Computed values

With PBEsol, we obtain for orthorhombic Mg3Sn2O7 (Cmc2_1) a density of 5.266 g/cm³, a mean distance to the nearest neighbour of 2.021 Å, a lattice constant a of 18.42 Å, a lattice constant b of 5.326 Å, a lattice constant c of 5.431 Å and a mean distance from the Sn site to its 6 nearest neighbours of 2.075 Å. With r²SCAN, we obtain for CaAl2HfO6 (R32) a density of 6.274 g/cm³, a mean distance to the nearest neighbour of 1.929 Å, a lattice constant a of 5.195 Å, a lattice constant c of 12.52 Å and a mean distance from the Hf site to its 3 nearest neighbours of 2.032 Å. Calculations on monoclinic HfWO4 (C2/m) with PBE yield a density of 9.154 g/cm³, a mean distance to the nearest neighbour of 2.024 Å, a lattice constant a of 10.32 Å, a lattice constant b of 4.047 Å, a lattice constant c of 7.990 Å and a β of the conventional cell of 112.0 °. With PBEsol, we obtain for Ti2HfCN2 (P3m1) a density of 8.476 g/cm³, a mean distance to the nearest neighbour of 2.152 Å, a lattice constant a of 3.082 Å, a lattice constant c of 7.485 Å and a mean distance from the Hf site to its 6 nearest neighbours of 2.228 Å. With r²SCAN, we obtain for fluorite TiO2 (Fm-3m) a density of 4.789 g/cm³, a mean distance to the nearest neighbour of 2.080 Å, a lattice constant a of 4.803 Å and a mean distance from the Ti site to its 8 nearest neighbours of 2.080 Å. In experiments on TiO2 (phase not stated), the density is 4.2 g/cm³ (300 K). With LDA, we obtain for hexagonal CdPbPF (P-6m2) a density of 6.088 g/cm³, a mean distance to the nearest neighbour of 2.456 Å, a lattice constant a of 4.868 Å, a lattice constant c of 4.912 Å and a mean distance from the Pb site to its 5 nearest neighbours of 2.669 Å. With PBEsol, we obtain for cubic ReO3 (under biaxial strain of +1.5% in the (110) plane) a density of 7.146 g/cm³, a mean distance to the nearest neighbour of 1.893 Å, a shortest distance from O to its first shell of neighbours of 1.887 Å, a longest distance from O to its first shell of neighbours of 1.912 Å and a strain normal to the (110) plane of -1.214 %. As measured, unstrained ReO3 (D0_9, Pm-3m) has a density of 7.38 g/cm³. Calculations on monoclinic Al5Ga3 (C2/m) with PBEsol yield a density of 4.257 g/cm³, a mean distance to the nearest neighbour of 2.793 Å, a lattice constant b of 5.652 Å, a lattice constant c of 5.586 Å, a β of the conventional cell of 122.3 ° and a mean distance from the Al site to its 12 nearest neighbours of 2.876 Å. Calculations on body-centered cubic Ba with PBE yield a density of 3.592 g/cm³, a mean distance to the nearest neighbour of 4.353 Å, a lattice constant a of 5.026 Å and a mean distance from the Ba site to its 8 nearest neighbours of 4.353 Å. Measurements on it find a density of 3.61 g/cm³ (293 K) and a = 5.019 Å (bcc, 293 K). With PBE, we obtain for tetragonal TaGe (I4_1md) a density of 11.63 g/cm³, a mean distance to the nearest neighbour of 2.626 Å, a lattice constant a of 3.477 Å, a lattice constant c of 11.98 Å and a mean distance from the Ge site to its 6 nearest neighbours of 2.652 Å. With PBEsol, we obtain for tetragonal VCd2Ge (P4/mmm) a density of 8.270 g/cm³, a mean distance to the nearest neighbour of 2.784 Å, a lattice constant a of 3.937 Å, a lattice constant c of 4.513 Å and a mean distance from the Cd site to its 12 nearest neighbours of 2.924 Å. Calculations on trigonal LaTiY2O6 (P3m1) with PBE yield a density of 5.667 g/cm³, a mean distance to the nearest neighbour of 2.242 Å, a lattice constant a of 3.687 Å, a lattice constant c of 11.47 Å and a mean distance from the Ti site to its 4 nearest neighbours of 2.127 Å. With r²SCAN, we obtain for orthorhombic WAg (Pmma) a density of 14.78 g/cm³, a mean distance to the nearest neighbour of 2.690 Å, a lattice constant a of 4.605 Å, a lattice constant b of 2.720 Å, a lattice constant c of 5.232 Å and a mean distance from the W site to its 12 nearest neighbours of 2.862 Å. With PBE, we obtain for Cd2SSe (Pmc21) (Pmc21 order with 67% unlike pairs) a density of 5.009 g/cm³ and a mean distance to the nearest neighbour of 2.597 Å. With rev-vdW-DF2, we obtain for trigonal MoSnTe4 (P3m1) a density of 7.098 g/cm³, a mean distance to the nearest neighbour of 2.884 Å, a lattice constant a of 3.743 Å, a lattice constant c of 13.98 Å and a mean distance from the Mo site to its 6 nearest neighbours of 2.777 Å. With PBE, we obtain for CsCl-type TaRu a density of 14.64 g/cm³, a mean distance to the nearest neighbour of 2.749 Å, a lattice constant a of 3.174 Å and a mean distance from the Ta site to its 8 nearest neighbours of 2.749 Å. When it is measured, a = 3.187 Å (diffraction). When TaRu (L1_0, P4/mmm) is measured, the density is 14.83 g/cm³. Calculations on monoclinic Cu7Zn (P2/m) with PBE yield a density of 8.642 g/cm³, a mean distance to the nearest neighbour of 2.570 Å, a lattice constant a of 4.466 Å, a lattice constant b of 2.602 Å, a lattice constant c of 8.572 Å and a β of the conventional cell of 100.2 °. With PBE, we obtain for cubic CaRuO3 (Pm-3m) (remark: not the ground state) a density of 5.207 g/cm³, a mean distance to the nearest neighbour of 2.123 Å, a lattice constant a of 3.922 Å and a mean distance from the Ca site to its 12 nearest neighbours of 2.773 Å. With rev-vdW-DF2, we obtain for WSnTe4 (P-6m2) a density of 8.005 g/cm³, a mean distance to the nearest neighbour of 2.918 Å, a lattice constant a of 3.611 Å, a lattice constant c of 14.93 Å and a mean distance from the Sn site to its 6 nearest neighbours of 3.086 Å. With r²SCAN, we obtain for tetragonal NbAs (I4_1md) a density of 7.933 g/cm³, a mean distance to the nearest neighbour of 2.623 Å, a lattice constant a of 3.457 Å, a lattice constant c of 11.76 Å and a mean distance from the Nb site to its 6 nearest neighbours of 2.627 Å. In experiments on NbAs (I41md), the density is 7.93 g/cm³ (tetragonal) and a = 3.452, c = 11.68 Å (diffraction). Calculations on C40 NbSi2 (P6_222) with PBE yield a density of 5.598 g/cm³, a mean distance to the nearest neighbour of 2.589 Å, a lattice constant a of 4.813 Å, a lattice constant c of 6.611 Å and a mean distance from the Si site to its 14 nearest neighbours of 2.866 Å. Experimentally, it has a density of 5.54 g/cm³ (C40) and a = 4.797, c = 6.592 Å (CrSi2 type). With PBEsol, we obtain for cubic KNbO3 a density of 4.724 g/cm³, a mean distance to the nearest neighbour of 2.157 Å, a lattice constant a of 3.985 Å and a mean distance from the K site to its 12 nearest neighbours of 2.818 Å. When it is measured, the density is 4.634 g/cm³ (cubic perovskite, calculated from crystal structure) and a = 4.02 Å (E2_1 (perovskite type)). Calculations on cubic NaLaSn2O6 (Fm-3m) with r²SCAN yield a density of 6.275 g/cm³, a mean distance to the nearest neighbour of 2.183 Å, a lattice constant a of 8.064 Å and a mean distance from the Sn site to its 6 nearest neighbours of 2.016 Å. Calculations on MgCu2-type SrAl2 (Fd-3m) with PBE yield a density of 3.300 g/cm³, a mean distance to the nearest neighbour of 3.100 Å, a lattice constant a of 8.291 Å and a mean distance from the Al site to its 6 nearest neighbours of 2.931 Å. As measured, SrAl2 (Fd-3m) has a = 8.325 Å. As measured, SrAl2 (orthorhombic, Imma) has a density of 3.12 g/cm³. Calculations on trigonal Pd2In7Sn3 (P3m1) with PBEsol yield a density of 7.663 g/cm³, a mean distance to the nearest neighbour of 2.839 Å, a lattice constant a of 4.439 Å, a lattice constant c of 17.43 Å and a mean distance from the In site to its first shell of neighbours of 3.429 Å. Calculations on hexagonal Ti3TaNb2C6 (P-6m2) with PBEsol yield a density of 7.078 g/cm³, a mean distance to the nearest neighbour of 2.183 Å, a lattice constant a of 5.024 Å, a lattice constant c of 6.252 Å and a mean distance from the Ti site to its first shell of neighbours of 2.310 Å. Calculations on tetragonal SnZrSe4 (I-4) with r²SCAN yield a density of 4.419 g/cm³, a mean distance to the nearest neighbour of 2.547 Å, a lattice constant a of 6.023 Å, a lattice constant c of 10.89 Å and a mean distance from the Zr site to its 4 nearest neighbours of 2.550 Å. With PBEsol, we obtain for tetragonal CdZnTe2 (P-4m2) a density of 5.854 g/cm³, a mean distance to the nearest neighbour of 2.678 Å, a lattice constant a of 4.415 Å, a lattice constant c of 6.302 Å and a mean distance from the Cd site to its 4 nearest neighbours of 2.785 Å. With r²SCAN, we obtain for trigonal Al2NP (P3m1) a density of 2.741 g/cm³, a mean distance to the nearest neighbour of 2.024 Å, a lattice constant a of 3.467 Å, a lattice constant c of 5.760 Å and a mean distance from the Al site to its first shell of neighbours of 2.087 Å. Calculations on cubic Na3SbSe4 with PBEsol yield a density of 4.146 g/cm³, a mean distance to the nearest neighbour of 2.707 Å, a lattice constant a of 7.404 Å and a mean distance from the Sb site to its 4 nearest neighbours of 2.505 Å. Experimentally, it has a = 7.501 Å (cubic, synchrotron powder XRD). With PBE, we obtain for Ba2ZrSnO6 (Fm-3m) a density of 6.506 g/cm³, a mean distance to the nearest neighbour of 2.272 Å, a lattice constant a of 8.400 Å and a mean distance from the Sn site to its 6 nearest neighbours of 2.096 Å. Calculations on hexagonal Sc2CO (P-6m2) with PBE yield a density of 3.463 g/cm³, a mean distance to the nearest neighbour of 2.198 Å, a lattice constant a of 3.807 Å, a lattice constant c of 4.507 Å and a mean distance from the Sc site to its 4 nearest neighbours of 2.212 Å.